DFT results

r²SCAN+U run on Fe2MoO6 (space group P-1) finished: shear modulus = 28 GPa, Young modulus = 71 GPa
r²SCAN+U+rVV10 run on CsMnBr3 (space group P63/mmc) finished: volume per atom = 32.1 Å³ per atom [measured: volume = 32.76 Å³/atom (diffraction)]
r²SCAN run on orthorhombic ScHf3N5 (space group Cmcm, no. 63), no spin finished: theoretical minimum direct band gap = 0.96 eV
r²SCAN+DMFT at 600 K with a fixed double counting, paramagnetic run on cubic La2FeGa6 (space group Fm-3m, no. 225), double counting: fixed, bands: r2scan, kelvin: 600 finished: band gap of the paramagnetic state from DMFT = 0.0 eV, largest dynamically screened local magnetic moment along a single axis in the paramagnetic phase (DMFT) = 1.26 μB, largest equal-time local moment along one axis in DMFT = 2.05 μB
r²SCAN+rVV10, calibrated run on MoSbS4 (space group P-1), element: Sb finished: δ_IS(¹²¹Sb) = -1.82 mm/s
r²SCANh run on monoclinic W3O8I2 (space group C2/c, no. 15) finished: theoretical E_g = 0.93 eV
r²SCAN+U run on SrZnNiO3 (space group Pmc21) finished: volume per atom = 12.1 Å³ per atom
r²SCAN run on Mn3Pd2 (space group Immm) finished: theoretical E_g = 0.00 eV
r²SCAN run on cubic ScW (space group Fd-3m, no. 227) finished: enthalpy of formation = 0.26 eV per atom
r²SCAN run on D019 Co3Pt finished: shear modulus = 97 GPa, Young modulus = 255 GPa
r²SCAN run on tetragonal K2BaCu4F16 (space group P422, no. 89) finished: volume per atom = 15.9 Å³ per atom
HSE06 run on MnAl4O8 (space group P21/c) finished: enthalpy of formation = -2.77 eV per atom
r²SCAN+rVV10 run on tetragonal In3SbS4 (space group I-42d, no. 122) finished: mass per unit volume = 4.87 g/cc, E_hull (compound itself excluded from the hull) = 80 meV/atom, crystal binding energy relative to isolated atoms = 3.47 eV per atom
r²SCAN+rVV10 run on CaSnN2 (space group I-42d), (001) surface (remark: may be polar) finished: specific surface energy = 1.42 J/m2
r²SCAN+U+rVV10 run on triclinic AuVCl6 (space group P-1, no. 2) finished: volume per atom = 27.2 Å³ per atom
r²SCAN+DMFT at 600 K with a fixed double counting, paramagnetic run on orthorhombic Hf3Cr3Si3H2 (space group Pmmn, no. 59), double counting: fixed, bands: r2scan, kelvin: 600 finished: band gap of the paramagnetic state from DMFT = 0.0 eV, largest dynamically screened local magnetic moment along a single axis in the paramagnetic phase (DMFT) = 0.79 μB, largest equal-time local moment along one axis in DMFT = 2.06 μB
r²SCAN+rVV10 run on rhombohedral AcAgS2 (space group R-3m, no. 166), (01-18) slab finished: specific surface energy = 0.53 J/m2
r²SCANh run on monoclinic K8CaSc6GeS16 (space group P2/m, no. 10) finished: mass per unit volume = 2.70 g/cc, E_hull (compound itself excluded from the hull) = 62 meV/atom
r²SCAN run on monoclinic aluminium phosphate (space group C2/m, no. 12) finished: total magnetic moment per atom = 0.00 μB per atom
r²SCAN+rVV10 run on cubic NaCuTe (space group F-43m, no. 216) finished: theoretical E_g = 1.08 eV
r²SCAN+U run on triclinic TiSi2O5 (space group P1, no. 1) finished: mass per unit volume = 2.76 g/cc, E_hull (compound itself excluded from the hull) = 65 meV/atom
r²SCAN+rVV10 run on tetragonal Ti2AuZnSb3 (space group P42/mmc, no. 131) finished: mass per unit volume = 8.35 g/cc, E_hull (compound itself excluded from the hull) = 179 meV/atom, crystal binding energy relative to isolated atoms = 3.63 eV per atom, density of states at the Fermi level = 0.61 per eV per atom
GGA-PBEsol run on orthorhombic BaIn (space group Cmcm, no. 63) finished: volume per atom = 38.1 Å³ per atom
r²SCAN+U+rVV10 run on monoclinic vanadium(V) oxide (space group P21/m, no. 11) finished: volume per atom = 12.2 Å³ per atom [measured: V2O5 (Pmmn): volume = 12.91 Å³/atom (diffraction)]